| crystal | space group | system | theory | remark | result | experiment |
|---|---|---|---|---|---|---|
| ZrAu3Al2 | P63/mmc | - | PBEsol | - | density of states within about 0.4 eV of the Fermi level 0.422 states/eV per atom | - |
| CaH4O2Cl2 | C2/m | - | HSE06+BSE | - | binding energy of the lowest direct exciton 1.481 eV; energy of the lowest bright exciton 5.870 eV; onset of strong absorption (10 per μm) 5.764 eV; reflectance at 589 nm 6.256 %; refractive index at 589 nm 1.667 | - |
| Ru5Pt7 | Cm | Au_{Pt} (site 1 of 7), substitution level 1/21 | vdW-DF2 | - | density of states within about 0.4 eV of the Fermi level 1.075 states/eV per atom | - |
| Y2MnGa3(10-10) surface | P63/mmc | 9.5 Å slab | PBEsol | - | net magnetic moment 0.46 μB per atom | - |
| Hf4Ti2OsRu | P4/mmm | - | r2SCAN | - | density of states within about 0.4 eV of the Fermi level 1.042 states/eV per atom; energy of mixing from Hf2TiRu and Hf2TiOs in the P4/mmm structure -1.904 meV/atom | - |
| KTlCdSnTe4(010) surface | I222 | 8.4 Å slab | HISS | - | calculated band gap 2.40 eV | - |
| ordered AlAs0.5Sb0.5(010) surface | Pmc21 | 7.2 Å slab | LDA | - | electron affinity 4.25 eV | - |
| molybdenum(VI) nitride trichloride (MoNCl3) | P-1 | v_{Cl}^0 (site 4 of 6), vs. pure elements, 40 atoms/cell | rVV10 | - | formation energy 1.89 eV | - |
| NbMo5(010) surface | C2/m | 4.5 Å slab | HSE03 | - | work function 4.42 eV | - |
| RuInO4(001) surface | P2/c | 5.2 Å slab | HSE06 | not the ground state | largest spin moment on one atom 0.546 μB | - |
| CuSbSe | Pmn21 | - | vdW-DF-cx | doubtful: it includes the strain energy of another functional's geometry | formation energy -0.04 eV per atom | - |
| Sc2PdSi2(100) surface | P4/mbm | 9.5 Å slab | r2SCAN+D3(BJ) | - | density of states within about 0.2 eV of the Fermi level 0.588 states/eV per atom | - |
| LaCu2Al3 | P6/mmm | neutral La vacancy, 72-atom cell, from the pure elements | SevenNet-0 (machine-learned potential) | - | formation energy 3.14 eV | - |
| Mg2Rh3Ge2 | R-3m | Ge_{Rh}^0 (14-fold site), 28 atoms per supercell | r2SCAN | - | density of states within about 0.4 eV of the Fermi level 0.307 states/eV per atom | - |
| Ti2InN | R3m | - | HSE06 | - | density of states within about 0.4 eV of the Fermi level 0.397 states/eV per atom | - |
| Sr3PbTe4 | Pmmm | neutral Pb vacancy, 32-atom cell | BEEF-vdW | doubtful | net spin moment of the cell 0.475 μB; largest spin moment on one atom 0.121 μB | - |
| hcp gold(11-20) surface | P63/mmc | 8.5 Å slab | PBEsol | - | calculated band gap 0.00 eV | bulk Au (Fm-3m): band gap = 0 eV (a metal, no gap) |
| HfPt2 | - | (101) surface slab, thickness ≈ 13 Å, indexed as {301} in the underlying tetragonal cell | r2SCAN | - | density of states within about 0.2 eV of the Fermi level 0.427 states/eV per atom | - |
| Sc3HfCu2 | P4/mmm | (110) surface, 6.8 Å film | PBEsol | - | density of states within about 0.2 eV of the Fermi level 1.377 states/eV per atom | - |
| ScRhPtSn | I-4m2 | Ag_{Rh}, substitution level 1/8 | HSE06 | - | density of states within about 0.4 eV of the Fermi level 0.286 states/eV per atom | - |
| SrCaNi4F12 | C2/m | - | r2SCAN | - | net magnetic moment 0.44 μB per atom | - |
| HfZr2Rh3(010) surface | Immm | 8.7 Å slab | r2SCAN+SOC | doubtful: it includes the strain energy of another functional's geometry | surface energy 2.14 J/m² | - |
| scheelite-type holmium vanadate | - | - | HSE12s | - | largest spin moment on one atom 3.952 μB | - |
| SrZrPt2 | - | (110) surface slab, ca. 10 Å thick, in the ordered crystal's own setting, outermost Sr sites occupied by Ba | r2SCAN | - | work function 2.59 eV | - |
| Tl3GaS4 | I422 | - | r2SCAN | - | volume 25.5 Å³ per atom | - |
| Na3CrH6 | R-3 | Mn substituting for Cr, 1 in 7 | HSE06 | doubtful: it includes the strain energy of another functional's geometry | substitution energy 1.13 eV | - |
| Fe3Pt2Ni5 | P2/m | - | TASK | - | density of states within about 0.4 eV of the Fermi level 0.740 states/eV per atom; spin polarisation near the Fermi level -60.59 %; largest spin moment on one atom 3.199 μB | - |
| MnAuAg(100) surface | I4mm | 5.0 Å slab | PBEsol | - | work function 4.16 eV | - |
| Pt2AuCu | R-3m | - | EAM (force field) | - | shear modulus (Hill average) 44.26 GPa; Young's modulus (Hill average) 123.8 GPa; elastic constant C11 316.2 GPa; elastic constant C12 195.4 GPa; elastic constant C13 157.4 GPa; elastic constant C33 225.9 GPa | - |
| ordered Sn0.2Si0.8 | Cm | Si_{i}^0, 30 atoms per supercell | r2SCAN | - | largest shift of a host atom 2.356 Å | - |
| ilmenite-type zinc metagermanate | R-3 | - | rigid-ion Morse (force field) | - | bulk modulus 192 GPa | - |
| ordered Sr0.75Ca0.25Al2 | Cm | v_{Al}^0 (site 1 of 4), vs. pure elements, 36 atoms/cell | r2SCAN-L | doubtful: it includes the strain energy of another functional's geometry | formation energy 1.27 eV | - |